* V<sub>2</sub>CSi (R-3m), lattice fixed to that of Nb<sub>2</sub>CSi: PBEsol (remark: without LO-TO splitting) maximum zone-center phonon frequency (no LO-TO splitting) 623 1/cm
* h-scandium mononitride (P6<sub>3</sub>/mmc): RPBE (remark: without LO-TO splitting) maximum zone-center phonon frequency (no LO-TO splitting) 487 1/cm [lab value: ScN (Fm-3m): highest zone-centre phonon = 340.7 cm⁻¹ (film, spectroscopic ellipsometry)]